DFT results

r2SCAN predicts that tetragonal Rb3MgH5 (rubidium magnesium hydride) (I4/mcm) has a formation energy per atom of -0.30 eV/atom.
r2SCAN predicts that monoclinic Y4Te3S4 (C2/m) has a formation energy per atom of -1.98 eV/atom.
r2SCAN predicts that rhombohedral rhodium(III) fluoride (R-3c) has a mass per unit volume of 5.67 g/cm^3, a signed distance to the hull of all other phases (positive above) of -268 meV per atom and a cohesive energy per atom of 3.83 eV/atom.
VASP (PBE) predicts that Au in a dilute Ir–Au alloy at 800 °C and +1.5 GPa (remark: positive pressure is hydrostatic tension) has a barrier for the solute jump into a neighboring vacancy of 1.13 eV, an attempt frequency (ν*) of 2.34 THz, an activation energy Q for solute diffusion of 3.68 eV and a log₁₀ solute diffusivity (cm²/s) of -19.63.
r²SCAN+D4 predicts that orthorhombic titanium(III) oxide chloride (Pmmn) has a cell volume per atom of 17.1 Å³/atom. Measurements on TiOCl (Pmmn) find a volume of 17.14 Å³/atom (diffraction).
rev-vdW-DF2 gives tetragonal calcium titanium trioxide a mass per unit volume of 4.02 g/cm^3 and a signed distance to the hull of all other phases (positive above) of 20 meV per atom. In experiments on CaTiO3 (orthorhombic phase II, Pnma), the density is 4.1 g/cm³ (298 K).
PBEsol gives KNaRu3As3 (P4mm) a mass per unit volume of 6.09 g/cm^3 and a DOS at the Fermi level of 0.41 per eV per atom.
r²SCAN+rVV10, against HSE06's band edges predicts that a substitutional Pb impurity at the Bi site (Pb_Bi) in orthorhombic bismuth(III) chloride (Fddd) has an acceptor ionization energy of the dopant of 1.41 eV and a depth of the defect's deepest level from the nearer band edge of 1.41 eV.